DFT results

[r²SCAN's bands fitted to HSE06's (with spin-orbit coupling)] Mg1 Sb4 Si2 Zn1 in I-4: HSE06+SOC band gap of the bands used = 1.01 eV
[r²SCAN] barium tetragermanate in P-6c2: shear modulus μ = 53 GPa, Young's modulus E = 139 GPa
[r²SCAN] SrAl2O4 in P21, temperature: 600: phonon thermal conductivity along the c axis at 600 K from r2SCAN Boltzmann transport calculations = 1.92 W/m-K
[HSE] O9 Sr3 W2 in R-3c: average volume per atom = 12.9 A^3/atom
[phonons at Γ and the response to a field (r²SCAN+U)] Ga1 I8 Nb1 in C2/m, temperature: 600, bands: hse06, carriers: holes, doping: 19: relative permittivity εr (static, AMSET input) = 6.3, polar phonon effective energy ħω_eff = 15 meV
[r²SCAN, Reuss's bound at 300 K] Nb3 Sb2 Te5 in I-43m: r2SCAN Reuss-averaged bulk modulus at 300 K = 94.9 GPa
[Boltzmann equation in r²SCAN] t-lanthanum vanadate: wave-like tunneling fraction of the lattice thermal conductivity at 300 K from the Boltzmann transport equation with r2SCAN = 3.58 %, ratio of maximum to minimum directional lattice thermal conductivity at 300 K from the Boltzmann transport equation with the r2SCAN functional = 1.41, minimum principal component of κph(300 K) from the BTE at the r²SCAN level = 7.09 W/m-K, mean ratio of phonon line width to phonon frequency at 300 K (DFT-BTE, r2SCAN) = 1.84 %, average lattice thermal conductivity at 300 K from the Boltzmann transport equation with r2SCAN = 8.05 W/m-K
[HSE] Ba3 Cl4 F4 Pb1 in P4mm: calculated direct band gap = 6.17 eV
[r²SCAN] TiTa2AlC2 in P63/mmc: magnetic moment = 0.00 μB per atom
[r²SCAN+D4] Ge1 Sc1 Te4 in Cmc21: formation energy per atom = -0.57 eV atom⁻¹
[r²SCAN] Hf4 Ir3 Mo1 in I4/mmm: magnetic moment = 0.00 μB per atom
[r²SCAN] B4 Nb1 Zr1 in P6/mmm: average volume per atom = 9.7 A^3/atom
[r²SCAN+rVV10] Sb2TeSe2 in R3m: average volume per atom = 29.1 A^3/atom [experiment: volume = 28.79 Å³/atom (diffraction)]
[r²SCAN+rVV10] Hg1 Se3 Zn2(010) slab in Cc: VBM depth below vacuum = 5.81 eV
[the Bethe-Salpeter equation (on r²SCAN's bands)] garnet-type Sr3Sc2Ge3O12, gap: HSE06: BSE-calculated electron–hole binding energy of the lowest-lying spin-singlet exciton = 0.499 eV, energy of the first bright exciton relative to the lowest singlet exciton = 0.000 meV, splitting between the lowest singlet and the first non-dark singlet = 0.000 meV, first bright exciton's total oscillator strength = 0.19 per nm³, polarization-maximized oscillator strength of the lowest bright excitonic transition = 0.2 per nm³, exciton singlet–triplet splitting = 52.3 meV
[HSE] potassium tetrabromoplatinate(II) in P4/mmm: calculated direct band gap = 2.85 eV